Calculated properties

Task: estimate the DFT-PBE result for Cu5ClBr4 (space group I4/mmm).
Answer: volume 19.3 Å³/atom

Q: What does MACE-MPA-0 (machine-learned potential) give for magnesium cadmium zinc oxide (Mg2CdZnO4) (space group Pm, monoclinic) (-1.6% biaxial strain in the (001) plane)?
A: The volume is 13.1 Å³/atom.

Q: What does PBE+D3(BJ) give for the Ca-Ag compound CaAg (space group Cmcm, orthorhombic)?
A: The volume is 25.7 Å³/atom.
When it is measured, the volume is 27.05 Å³/atom (diffraction).

Task: estimate the MACE-MPA-0 (machine-learned potential) result for thallium copper oxide (Tl3Cu5O4) (space group C2, monoclinic).
Answer: volume 19.0 Å³/atom